Simulation summary

When orthorhombic CaHf2O6Sr [Pmm2, orthorhombic] is calculated with PBE, the conduction-band effective mass is 0.65 m₀.

When orthorhombic Ta2W3 [Fmmm, orthorhombic] is calculated with PW91, the calculated bandgap is 0.00 eV.

We ran PBEsol on monoclinic C3Mo2Nb2Ta2 [C2/m, monoclinic] (+3% biaxial strain in the (001) plane, other dimensions held) and found that its electronic DOS in a window of about ±0.2 eV centered on the Fermi energy is 0.408 states/eV per atom, its strain energy is 41.10 meV/atom and its average in-plane stress (tensile positive) is 15.95 GPa.

When PbGe9 [Imm2] is calculated with RPBE (remark: doubtful), the electronic DOS in a window of about ±0.2 eV centered on the Fermi energy is 0.079 states/eV per atom.

When L12 Pd3Ti is calculated with rSCAN (remark: doubtful), the electronic DOS in a window of about ±0.2 eV centered on the Fermi energy is 0.328 states/eV per atom and the Fermi velocity averaged over the Fermi surface is 2.580 10⁵ m/s.

We ran RPBE on NaInCl4 [R-3m] and found that its calculated smallest direct gap is 2.470 eV.

When orthorhombic O8Ti3Zr [Immm, orthorhombic] (+1% biaxial strain in the (001) plane) is calculated with PBEsol, the hole conductivity effective mass (directional harmonic mean) is 2.290 m₀, the strain energy is 3.782 meV/atom and the average in-plane stress (tensile positive) is 5.846 GPa.

We ran PBE+D3(BJ) on monoclinic SSeZr [C2/m, monoclinic] and found that its bulk modulus K is 37 GPa.

When orthorhombic MoO6W [Imma, orthorhombic] (+3.6% uniaxial strain along [001]) is calculated with HSE06@PBE, the calculated smallest direct gap is 1.814 eV.

When hexagonal AlBN2 [P-6m2, hexagonal] (at 4.5 GPa) is calculated with PET-MAD-S 1.6+D3(BJ) (machine-learned potential) (remark: without LO-TO splitting), the ω_max(Γ) is 1275 cm⁻¹.

We ran PBEsol on tetragonal Mg2SSe [P-4m2, tetragonal] (+1% uniaxial strain along [110]) and found that its strain energy is 0.200 meV/atom and its σ (uniaxial, tension positive) is 0.274 GPa.

We ran PBEsol on rhombohedral FeNaO6Y2 [R-3, rhombohedral] (+3% uniaxial strain along [0001]) and found that its hole conductivity effective mass (directional harmonic mean) is 3.774 m₀, its largest local magnetic moment (spin contribution) is 2.390 μ_B, its strain energy is 3.926 meV/atom and its σ (uniaxial, tension positive) is 3.957 GPa.

We ran SevenNet-0 (machine-learned potential) on KLiTa2O6 [C2] (-1% biaxial strain in the (010) plane) and found that its mean atomic volume is 14.0 A^3/atom.

When Pt4GeSi3 [Pm] is calculated with PET-OMat-S (machine-learned potential) (remark: without LO-TO splitting), the ω_max(Γ) is 392 cm⁻¹.

When tetragonal CsP2V2 [I4/mmm, tetragonal] is calculated with PET-OMat-S (machine-learned potential), the enthalpy of formation is -0.53 eV per atom.

We ran PET-OMAD-S (machine-learned potential) on orthorhombic Ba2Pb [Pnma, orthorhombic] and found that its mean atomic volume is 42.9 A^3/atom.

When orthorhombic Al3NbNiRu4Ti [Amm2, orthorhombic] is calculated with PET-OMat-S (machine-learned potential), the enthalpy of formation is -0.60 eV per atom.

We ran PET-OMat-S (machine-learned potential) on B2 TaW and found that its bulk modulus K is 236 GPa.

When rhombohedral Co2Fe [R3m, rhombohedral] (+3% biaxial strain in the (10-10) plane, other dimensions held) is calculated with PBEsol (remark: doubtful), the net magnetic moment μ is 1.97 μB per atom.

We ran LDA on an isolated sheet of Bi2Te4Zn (+1.2% biaxial strain in its plane) and found that its hole conductivity effective mass (directional harmonic mean) is 0.364 m₀, its strain energy is 2.066 meV/atom and its mean normal membrane stress (tension positive) is 1.206 N/m.

When PbTiO2Te [I4mm] is calculated with r²SCAN+rVV10, the mean atomic volume is 17.5 A^3/atom.

When orthorhombic Mg3O4Zn [Imm2, orthorhombic] (-2% uniaxial strain along [100]) is calculated with PBE, the mean atomic volume is 11.4 A^3/atom.

We ran PBE on an isolated sheet of platinum disulfide (PtS2) and found that its mean 2D Young's modulus is 79.87 N/m.

When L11 CuNi (at 2 GPa) is calculated with MEAM (force field), the mean atomic volume is 11.2 A^3/atom.

We ran PBE on trigonal GeSi2Sn [P3m1, trigonal] and found that its mean atomic volume is 24.5 A^3/atom.

When Zr2GeSiO8 [I-4] is calculated with HSE06@PBE, the calculated bandgap is 6.21 eV.

When molybdenum (Mo) (+2.4% biaxial strain in the (001) plane, other dimensions held) is calculated with PET-OMAD-S (machine-learned potential), the strain energy is 31.34 meV/atom and the average in-plane stress (tensile positive) is 12.99 GPa.

We ran LDA on trigonal HSi3 [P-3m1, trigonal] (+2% biaxial strain in the (0001) plane) and found that its strain energy is 8.319 meV/atom and its average in-plane stress (tensile positive) is 3.781 GPa.

We ran PBEsol on cubic GdIn [Pm-3m, cubic] and found that its mean atomic volume is 26.2 A^3/atom. When it is measured, the volume is 28.09 Å³/atom (diffraction).

When B4SbAs3 [P-43m] is calculated with GFN1-xTB (tight binding), the GH is 113.4 GPa, the aggregate Young's modulus Y (VRH) is 270.4 GPa, the elastic stiffness coefficient c11 is 263.4 GPa, the elastic stiffness coefficient c12 is 88.09 GPa, the elastic stiffness coefficient c44 is 134.7 GPa and the Poisson's ratio νH in the Hill approximation is 0.192.

When trigonal Bi3GeSbTe7 [P3m1, trigonal] is calculated with GLLB-SC, the calculated bandgap is 0.73 eV.

When orthorhombic tantalum pentoxide (Ta2O5) [Pbam, orthorhombic] is calculated with PBE, the energy relative to the Pmm2 phase is 12.85 meV/atom.